compound; space group; experiment; functional; result
Li₂WP₂O₈; P2₁/c, monoclinic; -; r²SCAN+U; "calculated direct band gap 2.17 eV; calculated energy gap including spin-orbit interaction 2.11 eV"
CoAcIO₆; P312, trigonal; -; r2SCAN meta-GGA; "calculated direct band gap 1.27 eV; calculated energy gap including spin-orbit interaction 1.28 eV"
C10H14N8O2; P-1; -; HSE06 hybrid DFT; "calculated direct band gap 2.64 eV; calculated energy gap including spin-orbit interaction 2.24 eV"
ThCeSr₂P₄; P2/m, monoclinic; -; HSE06 hybrid DFT; "calculated direct band gap 1.03 eV; calculated energy gap including spin-orbit interaction 0.97 eV; calculated spin-orbit-corrected direct band-gap energy 0.99 eV"
Rb2CuAuF8; Immm; -; HSE06 hybrid DFT; "calculated direct band gap 3.34 eV; calculated energy gap including spin-orbit interaction 2.98 eV; calculated spin-orbit-corrected direct band-gap energy 3.04 eV"
C11H10N4O3; P-1; -; HSE06 hybrid DFT; "calculated direct band gap 3.78 eV; calculated energy gap including spin-orbit interaction 3.77 eV"
AuSe₂H; C2/m, monoclinic; -; HSE06 hybrid DFT; "calculated direct band gap 0.93 eV; calculated energy gap including spin-orbit interaction 0.33 eV; calculated spin-orbit-corrected direct band-gap energy 0.96 eV"
magnesium molybdate; C2/c, monoclinic; MgMoO4 (C2/m): band gap = 4.97 eV (single crystal, optical absorption edge); HSE06 hybrid DFT; "calculated direct band gap 4.42 eV; calculated energy gap including spin-orbit interaction 4.42 eV"
C₂₁H₄₈N₃NaZn; P1, triclinic; -; HSE06 hybrid DFT; "calculated direct band gap 4.02 eV; calculated energy gap including spin-orbit interaction 4.02 eV"
potassium dithiomolybdate; C2/c, monoclinic; -; HSE06 hybrid DFT; "calculated direct band gap 3.06 eV; calculated energy gap including spin-orbit interaction 2.79 eV"
stannous sulfate; Pnma, orthorhombic; -; HSE06 hybrid DFT; "calculated direct band gap 5.41 eV; calculated energy gap including spin-orbit interaction 5.23 eV; calculated spin-orbit-corrected direct band-gap energy 5.38 eV"
α-sodium metaaluminate; R-3m, rhombohedral; -; HSE06 hybrid DFT; "calculated direct band gap 6.86 eV; calculated energy gap including spin-orbit interaction 6.86 eV"
TlCsB₂Cl₈; R-3, rhombohedral; -; HSE06 hybrid DFT; "calculated direct band gap 5.95 eV; calculated energy gap including spin-orbit interaction 5.37 eV; calculated spin-orbit-corrected direct band-gap energy 5.37 eV"
CuRbICl₆; C2, monoclinic; -; HSE06 hybrid DFT; "calculated direct band gap 2.80 eV; calculated energy gap including spin-orbit interaction 2.74 eV"
Sr₃RaBr₈; I4/mmm, tetragonal; -; HSE06 hybrid DFT; "calculated direct band gap 5.32 eV; calculated energy gap including spin-orbit interaction 5.30 eV; calculated spin-orbit-corrected direct band-gap energy 5.30 eV"
CdK₂SiO₄; Pca2₁, orthorhombic; -; HSE06 hybrid DFT; "calculated direct band gap 4.49 eV; calculated energy gap including spin-orbit interaction 4.41 eV"